Computed values

Crystal	Space group	Case	Functional	Result	experiment
TaNb3Fe8	R3m	spins ferromagnetic	DFT-r2SCAN	lattice constant a 4.868 Å; lattice parameter c 23.85 Å; ρ 9.225 g/cm^3; average nearest-neighbor distance ⟨dNN⟩ 2.569 Å	-
Ti₂WTa₃C₆	P3̄m1	-	DFT-r2SCAN	lattice constant a 3.117 Å; lattice parameter c 15.23 Å; ρ 11.59 g/cm^3; average nearest-neighbor distance ⟨dNN⟩ 2.194 Å	-
InCu₆Pt	P6̄m2	at a pressure of 2.5 GPa	DFT-r2SCAN	lattice constant a 5.279 Å; lattice parameter c 4.282 Å; ρ 11.11 g/cm^3; average nearest-neighbor distance ⟨dNN⟩ 2.572 Å; minimum first-shell distance around Cu 2.509 Å; first-shell Cu bond distance (max.) 2.770 Å	-
TiSnZr₂Te₈	C2/m	ε_biax = -1.5% in the (001) plane	r²SCAN+D3(BJ)	lattice constant a 13.70 Å; lattice parameter b 7.915 Å; lattice parameter c 8.284 Å; ρ 6.088 g/cm^3; average nearest-neighbor distance ⟨dNN⟩ 2.837 Å; minimum first-shell distance around Ti 2.784 Å	-
C20H18	C2	+2.4% biaxial strain in the (001) plane	HSE06+D3	lattice constant a 12.25 Å; lattice parameter b 4.677 Å; lattice parameter c 13.01 Å; ρ 1.240 g/cm^3; average nearest-neighbor distance ⟨dNN⟩ 1.116 Å; minimum first-shell distance around C 1.083 Å	C20H18 (C2): a = 12.057, b = 4.742, c = 13.08 Å (single crystal, 130 K, single-crystal X-ray diffraction, on the paper's own axes)
GaCoV₂	Immm	-	DFT-r2SCAN	lattice constant a 3.003 Å; lattice parameter b 3.928 Å; lattice parameter c 8.368 Å; ρ 7.756 g/cm^3; average nearest-neighbor distance ⟨dNN⟩ 2.475 Å	-
C6H14Se5	C2	at 3 GPa	HSE06+D3	lattice constant a 11.74 Å; lattice parameter b 7.420 Å; lattice parameter c 8.071 Å; ρ 2.948 g/cm^3; average nearest-neighbor distance ⟨dNN⟩ 1.258 Å	-
C5H5Cl3Ti	P21/m	at 1.5 GPa	HSE06+D3	lattice constant a 6.316 Å; lattice parameter b 10.14 Å; lattice parameter c 6.395 Å; ρ 1.992 g/cm^3; average nearest-neighbor distance ⟨dNN⟩ 1.403 Å	C5H5Cl3Ti (P21/m): a = 6.589, b = 10.395, c = 6.69 Å (296 K, X-ray diffraction, on the paper's own axes)